How well do first-principles methods describe A15 Cr3Os?

Volume
- calculated, PET-OMAD-S (machine-learned potential): 12.09 Å³/atom
- calculated, MACE-MPA-0 (machine-learned potential): 12.34 Å³/atom
- calculated, GAM: 12.26 Å³/atom
- calculated, SCAN: 11.97 Å³/atom
- calculated, r²SCAN: 12.19 Å³/atom
- calculated, GGA-PBE: 12.49 Å³/atom
- calculated, GGA-PBEsol: 12.11 Å³/atom
- measured: 12.85 Å³/atom (diffraction)
- measured: 12.79 Å³/atom (diffraction)

Lattice constant a
- calculated, r²SCAN: 4.603 Å
- calculated, GGA-PBE: 4.64 Å
- measured: 4.677 Å (Cr3Si type)
- measured: 4.699 Å (A15)
- measured: 4.684 Å (diffraction)

Band gap
- calculated, GAM: 0.00 eV
- calculated, WC: 0.00 eV
- calculated, GGA-PBE: 0.00 eV
- calculated, LDA: 0.00 eV
- calculated, HSE: 0.00 eV
- calculated, SCAN: 0.00 eV
- calculated, TPSS: 0.00 eV
- calculated, r²SCAN: 0.00 eV
- calculated, M06-SX: 0.00 eV
- calculated, PBEsol+DMFT: 0.00 eV
- calculated, GGA-PBEsol: 0.00 eV
- calculated, PBEsol+SOC: 0.00 eV
- measured: 0 eV (A15, a metal, no gap)